{"formula": "intermetallic MnFe2", "sg": "Cmcm", "xc": "MACE-MPA-0 (machine-learned potential)", "energy of formation [eV per atom]": 0.0}
{"formula": "C14H4S12", "sg": "P-1", "xc": "rVV10", "remark": "doubtful", "hole mass (harmonic mean over directions) [m_e]": 1.653}
{"formula": "intermetallic Cu4Al", "sg": "R-3m", "case": "+5.4% [0001]/[11-20] shear strain", "xc": "LAK", "computed band gap [eV]": 0.0}
{"formula": "ZnH12TeO9", "sg": "R3", "case": "at a pressure of 3 GPa", "xc": "mBEEF", "mean electron mass [electron masses]": 1.73}
{"formula": "Ca2MnSbO6", "sg": "C2/m", "case": "+3.6% shear strain between [001] and [010]", "xc": "AK13", "remark": "not the ground state", "largest spin moment on one atom [μB]": 3.795}
{"formula": "intermetallic PtCuAl", "sg": "Imma", "xc": "MACE-MPA-0 (machine-learned potential)", "lowest optical phonon at the zone centre (negative if imaginary) [cm⁻¹]": -93.14}
{"formula": "Hf2MnIr2NiAl2", "sg": "P-4m2", "xc": "HSE06", "lowest optical phonon at the zone centre (negative if imaginary) [cm⁻¹]": 102.0}
{"formula": "Ag2AlGaTe4 (silver aluminum gallium telluride)", "sg": "Pc", "xc": "r2SCANh", "computed band gap [eV]": 1.6}
{"formula": "intermetallic CsKCa2Bi2", "sg": "P4mm", "xc": "MVS", "onset of strong absorption (10 per μm) [eV]": 2.696, "reflectance at 589 nm [%]": 21.76, "refractive index at 589 nm": 2.749, "extinction coefficient at 589 nm": 0.000, "refractive index at 193 nm": 1.122, "extinction coefficient at 193 nm": 1.117}
{"formula": "intermetallic ScAuAg", "sg": "P4/mmm", "xc": "r²SCAN", "computed band gap [eV]": 0.0}
{"formula": "C2H6N4Se2", "sg": "P21/c", "xc": "HSE06+D3", "computed band gap [eV]": 2.2}
{"formula": "intermetallic TaCo6Ag5", "sg": "Cmmm", "xc": "PBEsol+DMFT", "largest lasting moment of a d shell in the paramagnet [μB]": 1.172, "largest instantaneous moment of a d shell [μB]": 1.706, "mass enhancement of the quasiparticles": 3.786}
{"formula": "HfGeS4", "sg": "I41/a", "xc": "SevenNet-l3i5 (machine-learned potential)", "bulk modulus [GPa]": 94}
{"formula": "Ag", "sg": "Fm-3m", "case": "+1.5% biaxial strain in the (111) plane", "xc": "HSE06", "density of states within about 0.2 eV of the Fermi level [states/eV per atom]": 0.238, "mean Fermi velocity [10⁵ m/s]": 16.09}
{"formula": "CoFe", "sg": "C2/m", "xc": "PBEsol", "density of states within about 0.2 eV of the Fermi level [states/eV per atom]": 1.763, "mean Fermi velocity [10⁵ m/s]": 2.282, "spin polarisation near the Fermi level [%]": 19.79, "largest spin moment on one atom [μB]": 0.393, "observed": "CoFe (Pm-3m): ordered moment = 2.9 μB (for Fe, ordered alloy, neutron diffraction and magnetometer)"}
{"formula": "C22H12S4", "sg": "P-1", "xc": "r2SCAN+rVV10", "remark": "doubtful: the cell isn't fully relaxed", "volume [Å³ per atom]": 11, "observed": "volume = 10.92 Å³/atom (93 K, diffraction)"}
{"formula": "Ta2Sn3S2Se8", "sg": "P3m1", "xc": "rev-vdW-DF2", "energy of formation [eV per atom]": -0.5}
{"formula": "CdSbO2F", "sg": "P21/m", "xc": "r2SCAN+D3(BJ)", "volume [Å³ per atom]": 15}
{"formula": "PbBiSe2F", "sg": "P4/nmm", "xc": "HSE06", "computed smallest direct gap [eV]": 1.183, "median energy of the optical transitions [eV]": 2.738}
{"formula": "intermetallic NiAl5", "sg": "P-3m1", "xc": "MS0", "volume [Å³ per atom]": 15}
{"formula": "Sc6Bi2SbSe3", "sg": "C2/m", "xc": "N12", "remark": "doubtful: it includes the strain energy of another functional's geometry", "energy of formation [eV per atom]": -1.0}
{"formula": "C8H8BrNSe2", "sg": "P21", "xc": "HSE06+D3(BJ)", "mean electron mass [electron masses]": 2.31}
{"formula": "HfTi2Cr2N5", "sg": "R3m", "case": "-1.2% biaxial strain in the (10-10) plane", "xc": "r²SCAN", "strain normal to the (10-10) plane [%]": 0.702}
{"formula": "Ti3Te2Se", "sg": "C2/m", "xc": "r2SCAN+D3(BJ)", "density of states within about 0.4 eV of the Fermi level [states/eV per atom]": 0.694}
{"formula": "HfZrCSi", "sg": "R3m", "xc": "r²SCAN", "volume [Å³ per atom]": 16}
{"formula": "Ba5P2OSe", "sg": "P4/mmm", "xc": "revTPSS", "hole mass (harmonic mean over directions) [m_e]": 0.336}
{"formula": "Ca2MgRhO6", "sg": "R-3", "xc": "SevenNet-l3i5 (machine-learned potential)", "volume [Å³ per atom]": 12}
{"formula": "Pb2GeBr6", "sg": "R-3m", "xc": "rVV10", "bulk modulus [GPa]": 19}
{"formula": "Al3B4N5As2", "sg": "Imm2", "xc": "r²SCAN", "density [g/cm³]": 4.134, "mean distance to the nearest neighbour [Å]": 1.796, "lattice constant a [Å]": 2.914, "lattice constant b [Å]": 3.047, "lattice constant c [Å]": 31.13, "mean distance from the N site to its first shell of neighbours [Å]": 1.772}
{"formula": "In6AlAs5Sb2", "sg": "R3m", "xc": "PBEsol", "computed band gap [eV]": 0.0}
{"formula": "intermetallic MnPtFe4", "sg": "Cmmm", "xc": "r²SCAN", "density [g/cm³]": 10.12, "mean distance to the nearest neighbour [Å]": 2.480, "lattice constant a [Å]": 2.942, "lattice constant b [Å]": 12.63, "lattice constant c [Å]": 4.181, "mean distance from the Fe site to its 12 nearest neighbours [Å]": 2.665}
{"formula": "NaPtO6I", "sg": "P312", "xc": "r²SCAN", "computed band gap [eV]": 2.4}